orthorhombic W$_2$TiVO$_8$ (space group No. 71), +1.2% biaxial strain parallel to (001) by PBE (remark: not the ground state) → longest distance from V to its first shell of neighbours 2.051 Å, strain normal to the (001) plane -0.416 %
Co2C (space group Pnnm) by PET-MAD-S 1.6 (machine-learned potential) → volume 9 Å³/atom [observed: volume = 9.38 Å³/atom (diffraction)]
B1 beryllium monoxide by GW (G0W0 from PBE) → theoretical smallest direct gap 11.20 eV [observed: BeO (wurtzite, P63mc): band gap = 10.6 eV]
SnSiO4 (space group F-43m) by PBEsol (remark: doubtful) → theoretical smallest direct gap 2.953 eV
monoclinic Zr$_2$SnPtS$_8$ (space group No. 15) by PBEsol (remark: doubtful: it includes the strain energy of another functional's geometry) → formation energy -0.9 eV/atom
rhombohedral MgGeN$_2$ (magnesium germanium nitride) (space group No. 160), external pressure of 5 GPa by HSE06 → theoretical smallest direct gap 1.556 eV [observed: MgGeN2 (Pna21): band gap = 4.28 eV (film, optical transmittance)]
orthorhombic CrNbSe$_4$ (space group No. 65) by PBEsol → volume 21 Å³/atom
monoclinic Ru$_2$CoNiSi$_8$ (space group No. 8), +2% [010] uniaxial strain by PBEsol → volume 14 Å³/atom
tetragonal Cd$_3$SSe$_2$ (space group No. 119) by MACE-MPA-0 (machine-learned potential) → formation energy -0.6 eV/atom
cubic RbAlO$_2$ (rubidium aluminate) (space group No. 227), cell parameters taken from CsAlO$_2$ by PBEsol → shear modulus (Hill average) 40.72 GPa, Young's modulus (Hill average) 105.4 GPa, elastic constant C11 108.6 GPa, elastic constant C12 73.51 GPa, elastic constant C44 70.71 GPa
monoclinic InGaAlAs$_3$ (space group No. 8), +0.5% [001] uniaxial strain by HSE06@PBE → theoretical smallest direct gap 1.262 eV
CaCu5 (space group P6/mmm) by PBE → density of states within about 0.2 eV of the Fermi level 0.420 states/eV per atom
PdNi3 (space group R-3m) by MACE-MPA-0 (machine-learned potential) → lowest optical phonon at the zone centre (negative if imaginary) 86.31 cm⁻¹
orthorhombic BaTiO$_3$ (barium metatitanate) (space group No. 38) by LAK → volume 13 Å³/atom [observed: volume = 12.85 Å³/atom (diffraction)]
monoclinic Co$_3$Cu$_2$ (space group No. 12), +1.6% biaxial strain parallel to (100) by AM05 → magnetic moment 0.9 μB/atom
HgLi₂GeO₄ (space group C222₁, #20), under uniaxial strain of -1.5% in the [010] direction by PBE → volume 13 Å³/atom
tetragonal RuCo$_4$Si$_{10}$ (space group No. 139), +1% biaxial strain parallel to (001) by PBE → lattice constant a 3.814 Å, lattice constant c 27.50 Å, density 5.127 g/cm³, mean distance to the nearest neighbour 2.331 Å, shortest distance from Si to its first shell of neighbours 2.317 Å, longest distance from Si to its first shell of neighbours 2.697 Å
orthorhombic ZrHf$_3$O$_8$ (space group No. 21), +1% biaxial strain parallel to (010) by PBEsol → longest distance from O to its first shell of neighbours 2.133 Å, strain normal to the (010) plane -1.237 %
Mg6InSn (space group P4/mmm) by r2SCAN+rVV10 → density of states within about 0.2 eV of the Fermi level 0.396 states/eV per atom
alpha-titanium (space group No. 194), +1% biaxial strain parallel to (0001) by GFN1-xTB (tight binding) → volume 18 Å³/atom [observed: unstrained Ti (P63/mmc): volume = 17.64 Å³/atom (diffraction)]
tetragonal Ba$_2$NbSnO$_6$ (space group No. 123), -0.75% biaxial strain parallel to (001) by PBE → lattice constant a 4.170 Å, lattice constant c 8.525 Å, density 6.522 g/cm³, mean distance to the nearest neighbour 2.225 Å, shortest distance from Nb to its first shell of neighbours 1.972 Å, longest distance from Nb to its first shell of neighbours 2.085 Å
Ba3PbTa2O9 (space group P63/mmc) by PBE → theoretical smallest direct gap 3.225 eV
trigonal Ti$_2$Si$_3$C$_5$ (space group No. 156), +1% strain along the [0001] axis, no transverse cell relaxation by HSE06 (remark: doubtful: it includes the strain energy of another functional's geometry) → energy relative to the unstrained cell 1.624 meV/atom
cubic LaAl$_2$ (lanthanum dialuminide) (space group No. 227), cell parameters taken from CaAl$_2$ by PBE (remark: without LO-TO splitting) → highest zone-center phonon 329 cm-1